## hexagonal Mo1 N2 Zn1 (#186)
HSE06 hybrid DFT results
volume per atom: 10 Å3/atom

## rhombohedral As1 Ca1 H1 Zn1 (#166)
PBEsol+D3(BJ) results
volume per atom: 17 Å3/atom

## tetragonal copper(II) oxide (CuO) (#131)
vdW-DF3-opt2 results
volume per atom: 11 Å3/atom
measured: CuO (C2/c): volume 10.13 Å³/atom (diffraction)

## hexagonal Ba1 Br1 F1 (#187)
DFT-LDA results
volume per atom: 25 Å3/atom
measured: Ba1 Br1 F1 (P4/nmm): volume 25.20 Å³/atom (diffraction)

## orthorhombic I4 K3 Rb1 (#65)
r2SCAN+D4 results
volume per atom: 45 Å3/atom

## BeSiP2 (I-42d)
r2SCAN meta-GGA results
volume per atom: 17 Å3/atom

## tetragonal B1 Cu1 S4 Zn2 (#82)
HSE06 hybrid DFT results
volume per atom: 17 Å3/atom

## BaSr3Ni4Si4 (I4mm), at 4 GPa
N12 results
volume per atom: 19 Å3/atom

## TaRh2 (P63/mmc)
HISS+SOC results
volume per atom: 15 Å3/atom

## trigonal Ge2 S1 Se2 Te1 (#156)
rVV10 results
volume per atom: 24 Å3/atom

## zinc-blende cadmium telluride (#216), external pressure of 4 GPa
AM05 results
volume per atom: 32 Å3/atom
measured: CdTe (F-43m) at ambient pressure: volume 34.01 Å³/atom (diffraction)

## Cd4SnTe5 (I4/mmm)
TM results
volume per atom: 28 Å3/atom